How well do first-principles methods describe MoSe2 (P63/mmc)?

Static dielectric constant. Calculations give 13.7 with HSE06+D3. Measurements give 20 (in the basal plane).

Formation energy. Calculations give -0.761 eV/atom with HSE06+D3. Measurements give -234.4 kJ/mol, or -0.8098 eV/atom (formation enthalpy, 298 K, fluorine combustion calorimetry) and -234.2 kJ/mol, or -0.8091 eV/atom (formation enthalpy, powder, 298.15 K, fluorine-combustion calorimetry).

Band gap. Calculations give 1.12 eV with HSE06+D3 and 1.06 eV with G0W0 from r2SCAN, by G0W0, as the ionisation rates use it. In the lab it is 1.1 eV (layer-type).